## ordered Cd0.25Zn0.75S (P3m1, No. 156)
HSE06@PBE results
computed E_gap: 2.7 eV
measured: Cd0.25Zn0.75S (alloy, P63mc): band gap = 3.2 eV (film, optical absorption)